formula  space group  system  method  V/N [Å³/atom]  observed
Y2VO5  C2/c, no. 15  -  r²SCAN+U  14.0  -
Sc5Ta2B13  Cmcm, no. 63  -  DFT (r2SCAN)  9.9  -
YVB4  P6/mmm  -  DFT (r2SCAN)  9.7  -
PbHfO3 (lead hafnium oxide)  R-3, no. 148  -  hybrid DFT (HSE06)  19.5  PbHfO3 (Pbam): volume 14.10 Å³/atom (100 K, diffraction)
willemite-II trisilicon tetranitride  -  -  DFT (r2SCAN)  9.6  Si3N4 (P63/m): volume 10.40 Å³/atom (295 K, diffraction)
Mn3H2F8  C2/m, no. 12  -  r²SCAN+U  11.9  -
sternbergite (AgFe2S3)  Cmce  -  DFT (r2SCAN)  20.6  volume 20.36 Å³/atom (diffraction)
Tm19S24  C2/m  -  DFT (r2SCAN)  22.2  -
ScTi4C5  I4/m  -  DFT (r2SCAN)  10.6  -
AuScS2  R-3m, no. 166  -  r²SCAN+rVV10  22.4  -
Sc6AlB10S2  P-6m2, no. 187  -  DFT (r2SCAN)  11.2  -
PbBi3  R-3m  -  r²SCAN+rVV10  33.5  -
Cs2Rb4O  I4/mmm, no. 139  -  DFT (r2SCAN)  70.2  -
Rb3KLi2Fe2F12  Pn-3m, no. 224  -  DFT (r2SCAN)  13.5  -
KPb2MgZnV3O12  I41/a, no. 88  -  r²SCAN+U  13.3  -
Lu6IrO12  R-3, no. 148  -  DFT (r2SCAN)  12.7  -
Ca2ZnFeSi4O12  C2, no. 5  -  r²SCAN+U  11.2  -
KAgGeS3  Pc, no. 7  -  revTPSS  25.2  -
Hf4V3C3Cl7F  P3m1, no. 156  -  DFT (r2SCAN)  17.9  -
Nb2MoO8  Cmm2  no spin  r²SCAN+rVV10  11.9  -
Ba3SrNiO5  P4/nmm, no. 129  -  r²SCAN+U  18.0  -
Sm5Bi6  P4/nmm, no. 129  -  r²SCAN+rVV10  32.2  -
CoBe8Ga  R3m, no. 160  -  DFT-PBEsol  8.7  -
Ra8Hg4Sn3Bi  Pm-3m, no. 221  -  DFT-PBEsol  38.6  -
CdAl2SnN4  Pmn21  -  r²SCAN+rVV10  12.7  -
ZrIBr  R3m  -  DFT (r2SCAN)  29.3  -
h-BN-type magnesia  -  -  DFT (r2SCAN)  11.0  MgO (Fm-3m): volume 9.34 Å³/atom (296 K, diffraction)
Mg2TaN3  Cmc21, no. 36  -  PBE0  13.2  -
Mn2AlHfSiN5  P21, no. 4  -  DFT (r2SCAN)  11.8  -
Pt3As2Se9  P31m, no. 157  -  r²SCAN+D4  25.6  -
Ir2P (diiridium phosphide)  Fm-3m, no. 225  -  DFT-PBEsol  14.1  volume 14.19 Å³/atom (diffraction)
ScMgZr2Tc8  P3m1, no. 156  -  DFT (r2SCAN)  16.7  -